Simulation summary

GGA-PBE gives YCoO3 (space group R-3c) a theoretical electronic band gap of 0.3 eV.

GGA-PBEsol predicts that the GeSi₃W₂(010) surface (space group Amm2, no. 38) (t_film = 9.2 Å) (remark: doubtful: it includes the strain energy of another functional's geometry) has a surface energy per unit area of 2.3 J m-2.

As measured, NaAlSi2O6 (C2/c) has a volume of 10.06 Å³/atom (diffraction). GGA-PBE predicts that jadeite (NaAlSi2O6) (space group C2/c) has a volume of 10 Å^3/atom.

GGA-PBEsol gives MnSe2 (space group Pa-3) an a of 5.798 Å.